First-principles data

Crystal	Space group	System	observed	Theory	Remark	Result
Sc$_{6}$NpO$_{12}$	R$\bar{3}$	-	-	r2SCAN	without scattering by spins	lattice thermal conductivity along a at 300 K by the Boltzmann equation in r2SCAN 5.99 W/(m K); lattice thermal conductivity along b at 300 K by the Boltzmann equation in r2SCAN 5.99 W/(m K); lattice thermal conductivity along c at 300 K by the Boltzmann equation in r2SCAN 7.25 W/(m K); mean lattice thermal conductivity with one isotope of each element at 300 K by the Boltzmann equation in r2SCAN 6.41 W/(m K); lattice thermal conductivity in its best direction at 300 K by the Boltzmann equation in r2SCAN 7.25 W/(m K)
AgCuCdSiS4	I-4	-	-	a photodiode's simulation (drift-diffusion, with HSE06's gap and carriers and r2SCAN's spectrum)	-	bandwidth-efficiency product 0.00 GHz
BaGe	Cmcm	-	-	r2SCAN, from the optical spectrum	-	plasma energy of the free electrons 1.85 eV
MgAl$_{2}$SiN$_{4}$	Pmn2$_{1}$	-	-	r2SCAN	-	static dielectric constant 8.2
Sb$_{4}$Te$_{3}$	R$\bar{3}$m	-	-	r2SCAN+rVV10	-	density 6.41 g/cm³; energy above competing phases 2 meV/atom; cohesive energy 2.76 eV/atom; states at Fermi level 0.04 per eV per atom
Ba2Sn3O8	C2/m	-	-	r2SCAN+rVV10	-	bulk modulus 110 GPa
MgZrSb	I4/mmm	-	-	r2SCAN	-	spin polarisation of the current, negative for the minority spin 0.00 %; lowest plasma frequency of any direction 1.28 eV; highest plasma frequency of any direction 5.30 eV; resistivity times mean free path 17.0 10⁻¹⁶ Ω m²; resistivity times mean free path, along the best axis 11.8 10⁻¹⁶ Ω m²; resistivity times mean free path, along the worst axis 161.0 10⁻¹⁶ Ω m²
LiSn$_{4}$Se$_{8}$	F$\bar{4}$3m	-	-	r2SCAN+rVV10	-	net magnetic moment 0.00 μB/atom
Nb3S2	I4/mmm	-	-	vdW-DF-cx	-	volume 16.6 Å³/atom
BaHgSn	P6$_{3}$/mmc	-	-	r2SCAN+rVV10	-	net magnetic moment 0.00 μB/atom
AgBiTe$_{2}$	R$\bar{3}$m	-	AgBiTe2 (rocksalt (B1), Fm-3m): band gap 0.3 eV	optB86b-vdW	-	calculated band gap 0.00 eV
NaInCl$_{3}$	R3	-	-	HSE06	-	calculated least direct gap 3.61 eV
SrAu$_{2}$SiSe$_{4}$	I222	-	-	r2SCAN+rVV10	-	bulk modulus 34 GPa
Nb$_{4}$H$_{3}$Se$_{2}$S$_{6}$	P$\bar{6}$m2	-	-	r2SCAN+rVV10	the magnetic order is undecided	net magnetic moment 0.05 μB/atom
(10$\bar{1}$1)-oriented Hf$_{2}$NiGa$_{3}$ surface	R$\bar{3}$m	-	-	r2SCAN	-	surface energy 1.67 J/m2
Sc2BiSe	P63/mmc	-	-	r2SCAN+rVV10	-	lowest optical vibration at Γ 61 cm⁻¹; highest vibration at Γ, without the longitudinal shift 245 cm⁻¹
Na3BeAlSi2O8	P21212	(111) surface	-	r2SCAN	may be polar	surface energy 1.13 J/m2
zinc blende GaN	F$\bar{4}$3m	-	GaN (P63mc): bulk modulus 202.4 GPa (experimental value quoted from Tsuchiya et al.)	r2SCAN+rVV10	-	bulk modulus 200 GPa
Ba$_{3}$GeO$_{4}$	Pnma	-	-	HSE06	-	calculated least direct gap 2.25 eV
Nd$_{2}$SiP	Cmcm	-	-	r2SCAN+rVV10	-	density 5.76 g/cm³; energy above competing phases 10 meV/atom; states at Fermi level 0.32 per eV per atom
hexagonal Dy$_{2}$O$_{3}$	-	-	Dy2O3 (Ia-3): formation enthalpy -1863.1 kJ/mol (298 K)	PBE0	-	formation energy -3.68 eV/atom
CaAg$_{6}$Al$_{6}$	Immm	-	-	r2SCAN	-	resistivity at 300 K of a square wire 8 nm wide in r2SCAN, with any correction for spin-orbit coupling 30.2 μΩ cm; Drude lifetime of the electrons at 300 K in r2SCAN, with any correction for spin-orbit coupling 15.7 fs; phonon-limited resistivity at 77 K by Ziman's formula in r2SCAN, with any correction for spin-orbit coupling 2.29 μΩ cm; plasma energy in r2SCAN, with any correction for spin-orbit coupling 4.71 eV; rise of the phonon-limited resistivity with temperature at 300 K 0.367 % per K; ratio of the highest to the lowest resistivity by direction in r2SCAN, with any correction for spin-orbit coupling 1.14
(0 4 1)-oriented Hf$_{3}$RhO surface	Cmcm	-	-	r2SCAN	-	surface energy 1.93 J/m2
Ba$_{3}$B$_{2}$N$_{4}$	P2$_{1}$2$_{1}$2$_{1}$	wavelength: 355, thickness: 2000, diameter: 50, bias: 3, gap: HSE06, bands: semilocal, hole mobility: 3	-	a device simulation on DFT inputs	with an input set by hand	mobility of holes in the photodiode 3.0 cm²/(V s)